Calculated properties

compound	space group	case	theory	atomic volume [Å^3/atom]	observed
wurtzite CdSe	P63mc	at 4 GPa	PBEsol+D3	26.0	CdSe (P63mc) at ambient pressure: volume 28.05 Å³/atom (diffraction)
Hf₂PtSi₂	Immm	-	SevenNet-0 (machine-learned potential)	16.8	-
TaIr₇	Fm-3m	-	SevenNet-0 (machine-learned potential)	14.9	-
Ba₃Sr₃P₃ICl₂	Cm	-	DFT (r2SCAN)	34.6	-
ordered In₂Sb₀.₅P₀.₅Bi	I-4	-	DFT (r2SCAN)	34.1	-
In₃YSb₂S₆	Cm	-	DFT (r2SCAN)	27.0	-
K₂SnNbO₆	Fm-3m	-	MS0	13.3	-
Nb2ZnC	P63/mmc	-	WC	14.3	-
NbZn₂Ga	P4/mmm	-2.25% strain applied along the [100] axis	BEEF-vdW	15.4	-
Na₂MgSnSe₄	I-4	-	DFT (PBEsol)	28.7	-
ordered In₀.₅Al₀.₅P₀.₅As₀.₅	Pmm2	(010) plane strained biaxially by -1.2%	DFT-LDA	23.0	-
YScAg₂	P4/mmm	-	r²SCAN+D3(BJ)	21.4	-
Ag2HgSiSeTe3	Cm	-	DFT (r2SCAN)	30.1	-
ordered Hg₀.₅Cd₀.₅S	Cm	-	DFT-LDA	24.4	-
Pd2InAl	P63/mmc	-	MACE-MPA-0 (machine-learned potential)	17.4	-
ordered Mg₀.₂₅Zn₀.₇₅O	I-42m	-0.5% strain applied along the [100] axis	rigid-ion Morse (force field)	11.8	-
MgAgZn₂	P4/mmm	-	DFT (r2SCAN)	16.2	-
Si₅C	Imm2	-	DFT-LDA	15.8	-
Fe2Al3Ga	C2	-	DFT (r2SCAN)	12.6	-
δ-LiAlO₂	-	-	DFT (r2SCAN)	7.7	LiAlO2 (P41212): volume 10.52 Å³/atom (diffraction)
Li₂N₃Br	P4/mbm	-	DFT (PBEsol)	14.3	-
BaCa₂SiO₅	P-42m	-	r²SCAN+D4	15.1	-
CuInSiGeO₆	R3	-	r²SCAN+rVV10	9.3	-
Ba₂In₂O₅	P4/mmm	-	SCAN+rVV10	16.3	Ba2In2O5 (Ima2): volume 16.97 Å³/atom (diffraction)
K₂NiF₆	Fm-3m	-	DFT (PBEsol)	14.6	-
PtRh3	Cmmm	-	OFR2	14.0	-
MgHg₆Se₅Te₂	R3m	-	DFT (PBEsol)	30.1	-
TlInS	Cmcm	(001) plane strained biaxially by -1.6%	DFT (PBEsol)	25.9	-
Sr₂NiCuSb₂	P-6m2	(0001) plane strained biaxially by -2.4%	HISS+SOC	24.8	-
InSbSTe2	C2/m	-	DFT-LDA	27.8	-
LN-type ZnSnO₃	-	+1.5% strain applied along the [1-100] axis	DFT (r2SCAN)	11.3	-
Hg₆ZnS₂Se₅	R3m	-	PET-MAD-S 1.6 (machine-learned potential)	27.7	-